Q: What does DFT (PBE) give for monoclinic Ge4PbSi2Sn [Pm, monoclinic]?
A: The volume is 27 Å³/atom.

Task: estimate the PET-OMat-S (machine-learned potential) result for monoclinic IrO10RuW2 [Cm, monoclinic].
Answer: transverse speed of sound in a polycrystal 3.459 km/s and elastic Debye temperature 482.9 K

Q: What does DFT (LDA) give for a zinc-blende GaN(1 1 0) slab [F-43m, cubic] (slab thickness = 6.3 Å)?
A: The surface energy is 2.2 J/m2.

Q: What does DFT (LDA) give for the (100) surface of CoP [Pnma] (7.5 Å film) (remark: doubtful: it includes the strain energy of another functional's geometry)?
A: The surface energy is 2.6 J/m2.

Task: estimate the DFT (PBE) result for trigonal AgCr2KO8Rb2 [P-3m1, trigonal].
Answer: volume 18 Å³/atom

Task: estimate the DFT (PBE) result for a monoclinic AuCa6Mg(1 0 0) slab [C2/m, monoclinic] (slab thickness = 11.8 Å).
Answer: work function 2.8 eV

Q: What does DFT (PBE) give for a sheet of GeSe2?
A: The electron affinity is 5.6 eV.

Task: estimate the DFT (PBE) result for Ti substituting for Bi in a sheet of BiBr3 (12.5% Ti).
Answer: work function 5.0 eV

Experiment gives ThAl3 (P63/mmc) a formation enthalpy of -26.7 kcal/mol (298 K).
Task: estimate the MACE-MPA-0 (machine-learned potential) result for ThAl3 [P63/mmc].
Answer: formation energy -0.4 eV/atom

Task: estimate the SevenNet-0 (machine-learned potential) result for α-Ga2O3.
Answer: highest zone-centre vibration of the computed cell 650.5 cm⁻¹

Task: estimate the HSEsol result for GeBi2Se2Te2 [R3m].
Answer: theoretical smallest direct gap 0.773 eV

Task: estimate the AM05 result for an iodine atom occupying a selenium lattice site (I_{Se}) in monoclinic S5Se2Sn4Te [Cm, monoclinic] (sublattice concentration 1/4) (remark: doubtful: it includes the strain energy of another functional's geometry).
Answer: substitution energy 0.0 eV

Q: What does PBE0@PBE give for a nanosheet of AlGaTe2?
A: The theoretical band gap is 2.6 eV.

Q: What does PBE+D3(BJ) give for the neutral selenium self-interstitial (Se_{i}) in trigonal Pt2Se3Te [P-3m1, trigonal] (36 atoms per supercell)?
A: The density of states within about 0.4 eV of the Fermi level is 0.319 states/eV per atom.

Q: What does r2SCAN+D3(BJ) give for a trigonal As2Ga2InSb(11-20) slab [P3m1, trigonal] (slab thickness = 4.3 Å)?
A: The ionization energy is 5.3 eV.

Task: estimate the DFT (PBEsol) result for a tetragonal F4Pd(1 1 0) slab [I41md, tetragonal] (slab thickness = 9.3 Å).
Answer: mean distance to the nearest neighbour 1.892 Å, distance between the film's outermost nuclei 8.937 Å and shortest distance between two atoms 1.847 Å

Experimentally, CoPt (tetragonal, P4/mmm) has a saturation moment per atom of 1.18 μB.
Q: What does DFT (PBE) give for L11 CoPt?
A: The net magnetic moment is 1.1 μB/atom.

Task: estimate the DFT (PBEsol) result for an orthorhombic PtS2(0 0 1) slab [Pnnm, orthorhombic] (slab thickness = 5.5 Å).
Answer: surface energy 0.5 J/m2

Q: What does DFT (PBEsol) give for an orthorhombic O4SiSn(0 1 0) slab [Cmmm, orthorhombic] (slab thickness = 9.7 Å)?
A: The electron affinity is 5.7 eV.

Q: What does DFT (PBE) give for the neutral zirconium self-interstitial (Zr_{i}) in monoclinic O8Ti3Zr [Pm, monoclinic] (24 atoms per supercell) (remark: doubtful: the moment doesn't fit the electron count, so bands are partly filled on this k-mesh)?
A: The net spin moment of the cell is 1.778 μB and the largest spin moment on one atom is 0.193 μB.

Measurements on bulk CdZnSe2 (alloy, F-43m) find a band gap of 2.1 eV (experimental value quoted from Adachi's 2009 compilation).
Q: What does PBEsol+D3(BJ) give for the (11-20) surface of CdZnSe2 [P3m1] (12.4 Å film)?
A: The theoretical smallest direct gap is 1.380 eV.

Task: estimate the PW91 result for a tetragonal CoNiSi4(1 0 1) slab [P4/mmm, tetragonal] (slab thickness = 12.4 Å).
Answer: density of states within about 0.2 eV of the Fermi level 0.273 states/eV per atom

Q: What does DFT (PBEsol) give for a gallium atom occupying a tin lattice site (Ga_{Sn}) in trigonal O2Sn [P3121, trigonal] (16.7% Ga-doped)?
A: The net spin moment of the cell is 1 μB and the largest spin moment on one atom is 0.404 μB.

Q: What does rev-vdW-DF2 give for a nanosheet of monoclinic S4SnZr [P2/m, monoclinic] (1-layer)?
A: The ionization energy is 6.9 eV.

Task: estimate the DFT (PBEsol) result for a neutral cesium-on-potassium antisite defect (Cs_{K}) in tetragonal CsF4H2K [I422, tetragonal] (+1.6% biaxial strain in the (001) plane, 32-atom supercell).
Answer: mean outward shift of the defect site's first shell of neighbours 0.173 Å and largest shift of a host atom 0.200 Å

Task: estimate the MACE-MPA-0+D3(BJ) (machine-learned potential) result for Si3GeO8 [C2/m].
Answer: volume 8 Å³/atom

Q: What does SevenNet-0 (machine-learned potential) give for the (010) surface of InScAl2O6 [P21/c] (5.1 Å film)?
A: The surface energy is 0.9 J/m2.

Task: estimate the PBEsol+D3 result for trigonal Mg2S3Zn [P-3m1, trigonal].
Answer: theoretical widest gap near the Fermi level 1.549 eV and theoretical gap between filled and empty levels 1.549 eV

Q: What does DFT (PBE) give for monoclinic CdGa4O8Zn [C2/m, monoclinic]?
A: The formation energy is -1.6 eV/atom.

Q: What does GFN1-xTB (tight binding) give for tetragonal GeSiSn2 [P-4m2, tetragonal]?
A: The volume is 28 Å³/atom.

Task: estimate the DFT (PBEsol) result for orthorhombic N2TaV [Imm2, orthorhombic] (remark: doubtful).
Answer: density of states within about 0.2 eV of the Fermi level 0.096 states/eV per atom

Q: What does PBE+D3(BJ) give for a nanosheet of monoclinic MoSTe3W [Cm, monoclinic] (1-layer)?
A: The cleavage energy is 0.6 J/m2.